Formula & Symmetry & Case & Method & Remark & Result & observed \\
\hline
trigonal VMoN$_{2}$ & P$\bar{3}$m1, No. 164 & - & CHGNet 0.3.0 (machine-learned potential) & - & mean atomic volume 9.4 Å³ per atom & - \\
hexagonal SbVSe$_{4}$ & P$\bar{6}$m2, No. 187 & - & PBE+D3(BJ) & - & density of states within about 0.2 eV of the Fermi energy 0.430 states/eV per atom; degree of spin polarisation around E$_{F}$ -23.57 %; maximum atom-resolved spin moment 0.965 μB & - \\
trigonal Ti$_{2}$W$_{2}$AlC$_{3}$ & P3m1, No. 156 & biaxially strained by +0.5% in the (0001) plane & PBE & - & mean atomic volume 12.1 Å³ per atom & - \\
monoclinic VSn$_{2}$NbTe$_{8}$ & P2/m, No. 10 & - & PBE+D3(BJ) & - & density of states within about 0.4 eV of the Fermi energy 0.676 states/eV per atom; degree of spin polarisation around E$_{F}$ 20.29 %; maximum atom-resolved spin moment 1.722 μB & - \\
Sn3Ge5 & P3m1 & +1.5% uniaxial strain along [11-20] & PBEsol & - & density of states within about 0.2 eV of the Fermi energy 0.154 states/eV per atom; E$_{strain}$ 1.021 meV atom⁻¹; axial stress under uniaxial loading (tensile positive) 0.943 GPa & - \\
Ti2Sn & P63/mmc & +1% biaxial strain in the (0001) plane & PBE & - & E$_{strain}$ 3.666 meV atom⁻¹; avg. in-plane stress (+ = tension) 2.740 GPa & - \\
ZnB4Sn & Pmmm, no. 47 & 4 GPa & optB88-vdW & - & density of states within about 0.2 eV of the Fermi energy 0.237 states/eV per atom & - \\
orthorhombic FeCoNi$_{2}$B$_{2}$ & Fmm2, No. 42 & [010] axis strained uniaxially by +2.4% & PBEsol & - & longest Co bond length in the first coordination shell 2.678 Å; average Poisson strain -0.709 % & - \\
BaFe2HfO6 & R3 & - & PBEsol & - & calculated electronic band gap 0.81 eV & - \\
AuTe2I & Pmma & +1.5% shear strain between [010] and [100] & r2SCAN & doubtful & density of states within about 0.2 eV of the Fermi energy 0.100 states/eV per atom & - \\
rhombohedral KPt$_{2}$S$_{3}$ & R$\bar{3}$m, No. 166 & - & PET-OMAD-S (machine-learned potential) & - & mean atomic volume 22.9 Å³ per atom & volume = 22.63 Å³/atom (diffraction) \\
rhombohedral Pb$_{5}$C$_{4}$Ge & R3m, No. 160 & at 1 GPa & PBEsol & - & density of states within about 0.2 eV of the Fermi energy 0.192 states/eV per atom & - \\
α-Ti & - & - & PBEsol & - & density of states within about 0.2 eV of the Fermi energy 1.068 states/eV per atom; average electron speed at the Fermi level 2.742 10⁵ m/s; G$_{H}$ 45.08 GPa; polycrystalline Young's modulus (Hill) 120.1 GPa; stiffness matrix element C11 179.1 GPa; stiffness matrix element C12 92.80 GPa & shear modulus = 43.8 GPa (293 K, isotropic aggregate), Young's modulus = 110 GPa (approximate), C11 = 162 GPa (hcp alpha, single crystal, ultrasonic), C12 = 92 GPa (hcp) \\
VTa5C6 & P-3m1 & - & r2SCAN & - & density ρ 13.20 g cm⁻³; average distance from each atom to its closest neighbor 2.201 Å; lattice parameter along the a axis 3.130 Å; lattice constant c 15.24 Å; mean bond length between the V site and its 6 nearest neighbours 2.150 Å & - \\
ZrSSe & - & sheet, on the lattice of SnSSe & vdW-DF2 & - & EA 5.38 eV & - \\
tetragonal Bi$_{2}$CdS$_{4}$ & I$\bar{4}$2d, No. 122 & at 2 GPa & LDA & - & mean atomic volume 24.1 Å³ per atom & - \\
La2CoTiO6 & P4/mmm & - & MACE-MPA-0 (machine-learned potential) & - & lowest zone-center optical phonon frequency (negative if imaginary) -96.14 cm⁻¹ & - \\
GeBi2Te4 & R-3m & at 1.5 GPa & PBE & - & m$_{e}$* 0.12 mₑ & - \\
monoclinic HfZr$_{3}$S$_{2}$Se$_{6}$ & Pm, No. 6 & [010] axis strained uniaxially by -3% & LDA & - & calculated electronic band gap 0.00 eV & - \\
tetragonal MgO$_{2}$ & P4$_{2}$/mnm, No. 136 & - & revTPSS & doubtful: it includes the strain energy of another functional's geometry & formation energy -0.84 eV per atom & MgO2 (Pa-3): formation enthalpy = -148.9 kcal/mol (298 K) \\
hexagonal FeB$_{3}$N$_{4}$ & P$\bar{6}$m2, No. 187 & at 1 GPa & vdW-DF-cx & - & mean atomic volume 9.4 Å³ per atom & - \\
antifluorite Na$_{2}$Te & - & +2.4% [111] uniaxial strain, lateral dimensions fixed & PW91 & - & ε$_{s}$ 8.1 & - \\
La2ScAlO6 & P4/mmm & at 4 GPa & HSE06 & - & calculated electronic band gap 4.31 eV & - \\
trigonal Pb$_{3}$HfTi$_{2}$O$_{9}$ & P$\bar{3}$m1, No. 164 & - & PW91 & doubtful: it includes the strain energy of another functional's geometry & formation energy -2.38 eV per atom & - \\